Computed values

Q: What does HSE06@PBE give for ZnSiN2 (No. 166) (at 4 gigapascals)?
A: The theoretical smallest direct gap is 4.388 eV.

Measurements on unstrained Ga2O3 (C2/m) find a volume of 10.44 Å³/atom (273 K, diffraction).
Task: estimate the GFN1-xTB (tight binding) result for beta-Ga2O3 (No. 12) (under biaxial strain of -2.4% in the (100) plane).
Answer: volume 11 Å³/atom

Q: What does HISS give for NiAuTe (P4/nmm)?
A: The density of states within about 0.2 eV of the Fermi level is 0.312 states/eV per atom.

Task: estimate the GGA-PBEsol result for CaAlSbO (No. 186) (remark: doubtful: two programs disagree under PBEsol).
Answer: mean electron effective mass 0.36 m_e

Q: What does r²SCAN give for AgAcPH (No. 129) (strained +2.4% in shear between [100] and [001]) (remark: without LO-TO splitting)?
A: The highest zone-center phonon frequency is 921 cm-1.

Task: estimate the r²SCAN result for Y3CoAl3Sn2 (P-62m).
Answer: formation energy -0.7 eV/atom

As measured, Sr2Ta2O7 (Cmc21) at ambient pressure has a volume of 13.84 Å³/atom (diffraction).
Task: estimate the SevenNet-0+D3(BJ) (machine-learned potential) result for Sr2Ta2O7 (No. 63) (at 5 gigapascals).
Answer: volume 14 Å³/atom

Q: What does PET-OMAD-S (machine-learned potential) give for La2YSnN (P4/mmm)?
A: The formation energy is -1.0 eV/atom.

When SrZnO2 (Pnma) at ambient pressure is measured, the volume is 13.90 Å³/atom (diffraction).
Task: estimate the HSE06 result for SrZnO2 (No. 62) (at 12 gigapascals).
Answer: volume 12 Å³/atom

Q: What does PET-OMat-S (machine-learned potential) give for B2CSe (No. 122) (at 5 gigapascals)?
A: The volume is 10 Å³/atom.

Q: What does PBEsol on HSE06 bands with spin–orbit coupling give for 1T-HfS2 (No. 164) (at 6 gigapascals) (remark: doubtful)?
A: The electron mobility at 300 K (along c) is 20.58 cm²/(V s).

Q: What does r²SCAN give for HfNb2O7 (No. 205)?
A: The hole mass (harmonic mean over directions) is 5.207 m_e.

Task: estimate the SevenNet-0 (machine-learned potential) result for Pb3SnS4 (No. 166) (under biaxial strain of +1.2% in the (0001) plane).
Answer: lowest optical phonon at the zone centre (negative if imaginary) -67.55 cm⁻¹

Task: estimate the LDA result for HfTa3CN3 (No. 221).
Answer: density of states within about 0.2 eV of the Fermi level 0.379 states/eV per atom

Task: estimate the r²SCAN result for Si3Ge7 (No. 160) (under biaxial strain of -1% in the (0001) plane).
Answer: volume 22 Å³/atom

Q: What does GGA-PBEsol give for Mg2Y2LuIn (No. 164) (+1.5% biaxial (0001) strain at constant perpendicular cell length)?
A: The density of states within about 0.2 eV of the Fermi level is 0.843 states/eV per atom, the energy relative to the unstrained cell is 5.004 meV/atom and the mean in-plane stress, positive in tension is 2.023 GPa.